{"compound": "Sr4Bi2O", "space_group": "I4mm", "method": "HSE06", "theoretical minimum direct band gap [eV]": 1.60}
{"compound": "Ba5Sn3", "space_group": "I4/mcm", "system": "nonmagnetic calculation", "method": "r²SCAN", "calculated density [g cm⁻³]": 4.90, "cohesion energy [eV per atom]": 3.27, "density of states at the Fermi energy [per eV per atom]": 0.21}
{"compound": "CsMnFeS3", "space_group": "C2221", "method": "GGA-PBE", "calculated density [g cm⁻³]": 3.49, "E_hull (compound itself excluded from the hull) [meV/atom]": -27, "cohesion energy [eV per atom]": 3.97}
{"compound": "Ag3SbO4", "space_group": "P2/c", "method": "HSE06", "theoretical bandgap energy [eV]": 1.09}
{"compound": "scheelite-type thorium germanate", "experiment": "ThGeO4 (I41/amd): volume 14.24 Å³/atom (diffraction)", "method": "r²SCAN", "cell volume per atom [A^3/atom]": 12.8}
{"compound": "Hf2Pd2InSb", "space_group": "I-42d", "method": "GGA-PBE", "magnetic moment [μB/atom]": 0.00}
{"compound": "arsenic selenide (As2Se3)", "space_group": "P-3m1", "experiment": "As2Se3 (P21/c): formation enthalpy -85.9 kJ/mol (at 298 K, by fluorine combustion calorimetry)", "method": "r2SCAN+rVV10", "E_f [eV per atom]": -0.10}
{"compound": "Cs3Ag3P2", "space_group": "R-3m", "method": "HSE06", "E_f [eV per atom]": -0.36}
{"compound": "La9Ni2Te8", "space_group": "R-3m", "method": "r²SCAN", "theoretical bandgap energy [eV]": 0.00}
{"compound": "Na2ZnSiTe4", "space_group": "I-42m", "method": "HSEsol", "theoretical Eg (with SOC) [eV]": 1.03, "E_hull (compound itself excluded from the hull) [meV/atom]": 22}
{"compound": "TlMo3O8", "space_group": "P-3m1", "method": "HSE06", "theoretical minimum direct band gap [eV]": 2.06}
{"compound": "K2AuSb", "space_group": "Cmcm", "method": "GGA-PBE", "magnetic moment [μB/atom]": 0.00}
{"compound": "Li2Fe3OsO8", "space_group": "Cc", "method": "r2SCAN+U", "cell volume per atom [A^3/atom]": 10.4}
{"compound": "ZrNF", "space_group": "Pmmn", "method": "rev-vdW-DF2", "calculated density [g cm⁻³]": 5.28, "E_hull (compound itself excluded from the hull) [meV/atom]": 80}
{"compound": "Cs2KOsO6", "space_group": "Imm2", "method": "r²SCAN", "E_f [eV per atom]": -1.44}
{"compound": "Cs2SnO2F2", "space_group": "I4/mmm", "method": "an optimally tuned hybrid with spin-orbit coupling", "theoretical bandgap energy [eV]": 3.54}
{"compound": "Mg3BeSe4", "space_group": "P-43m", "method": "r2SCAN+rVV10", "cell volume per atom [A^3/atom]": 23.6}
{"compound": "TlFe(SeO4)2", "space_group": "P321", "method": "r2SCAN+U", "calculated density [g cm⁻³]": 4.79, "E_hull (compound itself excluded from the hull) [meV/atom]": 50}
{"compound": "Li2Cu4AlSi", "space_group": "P4/mmm", "method": "r²SCAN", "E_f [eV per atom]": -0.21}
{"compound": "BaP3", "space_group": "C2/m", "method": "r²SCAN", "calculated density [g cm⁻³]": 3.88, "E_hull (compound itself excluded from the hull) [meV/atom]": 34, "cohesion energy [eV per atom]": 3.85}
{"compound": "Ag3BiS3", "space_group": "R3m", "method": "HSE06", "theoretical bandgap energy [eV]": 1.93}
{"compound": "Se2S", "space_group": "C2", "method": "G0W0 with spin-orbit coupling", "theoretical bandgap energy [eV]": 2.23}
{"compound": "PdPt4Ga3", "space_group": "Pbam", "method": "GGA-PBE", "E_f [eV per atom]": -0.57}
{"compound": "MnCo2", "space_group": "I4/mmm", "method": "r²SCAN", "magnetic moment [μB/atom]": 2.37}